{"formula": "Ge2SiN4", "sg": "R3m, No. 160", "case": "Sb(Ge) center (4-fold site), sublattice concentration 1/8", "xc": "PBEsol", "substitution energy [eV]": 3.33}
{"formula": "CoSbS", "sg": "P2_13, No. 198", "xc": "PET-OMat-S (machine-learned potential)", "volume [Å³ per atom]": 16.6, "observed": "CoSbS (Pmn21): volume 17.15 Å³/atom (diffraction)"}
{"formula": "RbAgHfTe3", "sg": "P21/m", "case": "(010) surface, 12.5 Å film", "xc": "HSE06", "calculated band gap [eV]": 1.62}
{"formula": "SrAuSi3", "sg": "I4mm, No. 107", "xc": "r²SCAN", "lattice constant a [Å]": 4.433, "lattice constant c [Å]": 9.889, "observed": "a = 4.409, c = 9.947 Å"}